Task: estimate the DFT (PBEsol) result for Ho2CN2O2 [P-3m1] (at 10 GPa).
Answer: unit-cell parameter a 3.587 Å, cell parameter along the c axis 7.947 Å, mass density 7.536 g cm⁻³, mean nearest-neighbour distance 1.761 Å, shortest N nearest-neighbour distance 1.226 Å and longest N–X distance (X = first-shell neighbor) 1.226 Å

Q: What does HSE06 hybrid DFT give for Ba6MoWO12 [R-3]?
A: The unit-cell parameter a is 10.27 Å, the cell parameter along the c axis is 12.04 Å, the mass density is 5.877 g cm⁻³, the mean nearest-neighbour distance is 2.143 Å, the shortest Ba nearest-neighbour distance is 2.632 Å and the longest Ba–X distance (X = first-shell neighbor) is 2.747 Å.

Q: What does r2SCAN meta-GGA give for Mo₅TiGe₂ [#115]?
A: The unit-cell parameter a is 4.964 Å, the cell parameter along the c axis is 4.894 Å, the mass density is 9.267 g cm⁻³, the mean nearest-neighbour distance is 2.530 Å, the shortest Mo nearest-neighbour distance is 2.447 Å and the longest Mo–X distance (X = first-shell neighbor) is 3.041 Å.

Task: estimate the r2SCAN meta-GGA result for Ta4Co5 [I4/mmm].
Answer: unit-cell parameter a 8.043 Å, cell parameter along the c axis 3.748 Å, mass density 13.95 g cm⁻³ and mean nearest-neighbour distance 2.499 Å

Q: What does r2SCAN meta-GGA give for BaGe7P12 [R-3] (-1% biaxial strain in the (0001) plane)?
A: The unit-cell parameter a is 12.59 Å, the cell parameter along the c axis is 9.383 Å, the mass density is 3.934 g cm⁻³, the mean nearest-neighbour distance is 2.300 Å, the shortest Ge nearest-neighbour distance is 2.285 Å and the longest Ge–X distance (X = first-shell neighbor) is 2.546 Å.
In the lab, unstrained BaGe7P12 (R-3) shows a = 12.631 Å (powder X-ray diffraction).

Task: estimate the PBE+U result for Cu₃V₄LaO₁₂ [#12].
Answer: unit-cell parameter a 10.58 Å, lattice constant b 7.461 Å, cell parameter along the c axis 7.464 Å and ∠(a, c) of the conventional cell 134.7 °

Q: What does DFT (PBEsol) give for hexagonal La₂O₃ [#164] (under biaxial strain of -2% in the (11-20) plane)?
A: The unit-cell parameter a is 3.867 Å, the cell parameter along the c axis is 5.915 Å, the mass density is 6.925 g cm⁻³, the mean nearest-neighbour distance is 2.397 Å, the shortest O nearest-neighbour distance is 2.343 Å and the longest O–X distance (X = first-shell neighbor) is 2.707 Å.
As measured, unstrained La2O3 (hexagonal La2O3 type, P-3m1) has a = 3.93, c = 6.12 Å (X-ray diffraction). As measured, unstrained La2O3 (hexagonal, P-3m1) has a density of 6.51 g/cm³ (X-ray).

Task: estimate the rVV10 result for C₇H₆ClNO₄S [#2] (uniaxial strain ∥ [001]: -1.5%) (remark: doubtful: the cell may not be fully relaxed).
Answer: unit-cell parameter a 6.978 Å, lattice constant b 8.125 Å, mass density 1.820 g cm⁻³ and average transverse strain 0.493 %
Experiment gives C7H6ClNO4S (P-1) a = 6.975, b = 8.231, c = 8.789 Å (298 K, on the paper's own axes).

Task: estimate the r2SCAN meta-GGA result for Zn₄Mg₆Sr [#187].
Answer: unit-cell parameter a 7.736 Å, cell parameter along the c axis 4.487 Å, mass density 3.534 g cm⁻³ and mean nearest-neighbour distance 2.806 Å

Task: estimate the DFT (PBEsol) result for Mn₂₃Si₆ [#225] (at a pressure of 1.5 GPa).
Answer: unit-cell parameter a 10.95 Å, mass density 7.248 g cm⁻³, mean nearest-neighbour distance 2.255 Å and mean distance d_avg of the 8 nearest atoms from the Si site 2.271 Å

Q: What does r2SCAN meta-GGA give for Ta3Sn [Pm-3n] (+2% uniaxial strain along [111])?
A: The unit-cell parameter a is 5.306 Å, the mass density is 14.72 g cm⁻³, the mean nearest-neighbour distance is 2.732 Å, the shortest Sn nearest-neighbour distance is 2.966 Å, the longest Sn–X distance (X = first-shell neighbor) is 2.967 Å and the average transverse strain is -0.821 %.
When unstrained Ta3Sn (A15, Pm-3n) is measured, a = 5.276 Å.

Task: estimate the r²SCAN+D3(BJ) result for ReMo₃S₆Te₂ [#44].
Answer: unit-cell parameter a 3.228 Å, lattice constant b 25.90 Å, cell parameter along the c axis 5.619 Å, mass density 6.516 g cm⁻³, mean nearest-neighbour distance 2.453 Å and shortest Re nearest-neighbour distance 2.407 Å

Task: estimate the HSE06 hybrid DFT result for GeTiO3 [P4mm] (at 12 GPa).
Answer: unit-cell parameter a 3.703 Å, cell parameter along the c axis 4.058 Å, mass density 5.028 g cm⁻³, mean nearest-neighbour distance 1.884 Å, shortest Ti nearest-neighbour distance 1.699 Å and longest Ti–X distance (X = first-shell neighbor) 1.699 Å

Task: estimate the r2SCAN meta-GGA result for Sn₃WS₄Se₄ [#160].
Answer: unit-cell parameter a 7.585 Å, cell parameter along the c axis 18.21 Å, mass density 5.404 g cm⁻³ and mean nearest-neighbour distance 2.539 Å

Q: What does r²SCAN+D3(BJ) give for C₄H₁₂F₄O₂S₂Sn₂ [#2]?
A: The unit-cell parameter a is 5.572 Å, the cell parameter along the c axis is 7.805 Å, the mass density is 2.596 g cm⁻³, the mean nearest-neighbour distance is 1.384 Å, the shortest S nearest-neighbour distance is 1.536 Å and the longest S–X distance (X = first-shell neighbor) is 1.536 Å.
When it is measured, a = 5.672, b = 7.76, c = 7.88 Å (single crystal, 100 K, single-crystal X-ray diffraction, on the paper's own axes).

Task: estimate the r2SCAN meta-GGA result for Ni₃Pt₃GeSi₂ [#119] (at a pressure of 4 GPa).
Answer: unit-cell parameter a 3.771 Å, cell parameter along the c axis 17.80 Å, mass density 11.68 g cm⁻³, mean nearest-neighbour distance 2.367 Å, shortest Ni nearest-neighbour distance 2.337 Å and longest Ni–X distance (X = first-shell neighbor) 2.832 Å

Task: estimate the r2SCAN meta-GGA result for Ti₂ZrAl₄O₁₂ [#148] (uniaxial strain ∥ [11-20]: -1.5%).
Answer: unit-cell parameter a 4.881 Å, cell parameter along the c axis 27.11 Å, mass density 4.381 g cm⁻³, mean nearest-neighbour distance 1.864 Å, shortest Zr nearest-neighbour distance 2.105 Å and longest Zr–X distance (X = first-shell neighbor) 2.111 Å

Q: What does r2SCAN meta-GGA give for TaFeNi2 [Amm2]?
A: The unit-cell parameter a is 4.248 Å, the lattice constant b is 5.106 Å, the cell parameter along the c axis is 9.039 Å, the mass density is 12.00 g cm⁻³, the mean nearest-neighbour distance is 2.496 Å and the shortest Ni–X distance (X any atom) is 2.470 Å.

Task: estimate the HSE06 hybrid DFT result for ordered In₀.₂Al₀.₈P₀.₂Sb₀.₈ [#82].
Answer: unit-cell parameter a 9.617 Å, cell parameter along the c axis 6.093 Å, mass density 4.366 g cm⁻³, mean nearest-neighbour distance 2.550 Å, shortest Al nearest-neighbour distance 2.410 Å and longest Al–X distance (X = first-shell neighbor) 2.671 Å

Q: What does HSE06 hybrid DFT give for Pb4SnSe2Te3 [R-3m] (+1.5% biaxial strain in the (0001) plane)?
A: The unit-cell parameter a is 4.552 Å, the cell parameter along the c axis is 54.12 Å, the mass density is 7.635 g cm⁻³, the mean nearest-neighbour distance is 3.171 Å, the shortest Sn nearest-neighbour distance is 3.079 Å and the longest Sn–X distance (X = first-shell neighbor) is 3.079 Å.

Q: What does r2SCAN meta-GGA give for MgPbSSe [#160] (at a pressure of 6 GPa)?
A: The unit-cell parameter a is 3.887 Å, the cell parameter along the c axis is 79.14 Å, the mass density is 6.593 g cm⁻³, the mean nearest-neighbour distance is 2.733 Å, the shortest Pb nearest-neighbour distance is 2.858 Å and the longest Pb–X distance (X = first-shell neighbor) is 2.969 Å.

Q: What does HSE06+D3 give for C5H11NO5 [Cc] (at 6 GPa)?
A: The unit-cell parameter a is 8.938 Å, the lattice constant b is 9.864 Å, the cell parameter along the c axis is 7.567 Å, the mass density is 1.830 g cm⁻³, the mean nearest-neighbour distance is 1.096 Å and the shortest H nearest-neighbour distance is 0.982 Å.

Q: What does r2SCAN meta-GGA give for BiSnCu [#166] (at a pressure of 1.5 GPa)?
A: The unit-cell parameter a is 4.418 Å, the cell parameter along the c axis is 25.43 Å, the mass density is 9.066 g cm⁻³, the mean nearest-neighbour distance is 2.733 Å, the shortest Sn nearest-neighbour distance is 2.680 Å and the longest Sn–X distance (X = first-shell neighbor) is 2.800 Å.

Task: estimate the r2SCAN meta-GGA result for ordered Cd₀.₂Hg₀.₈Se₀.₆S₀.₂Te₀.₂ [#20] (under biaxial strain of +1% in the (010) plane).
Answer: unit-cell parameter a 6.284 Å, lattice constant b 30.32 Å, cell parameter along the c axis 6.284 Å, mass density 7.277 g cm⁻³, mean nearest-neighbour distance 2.642 Å and shortest Te nearest-neighbour distance 2.815 Å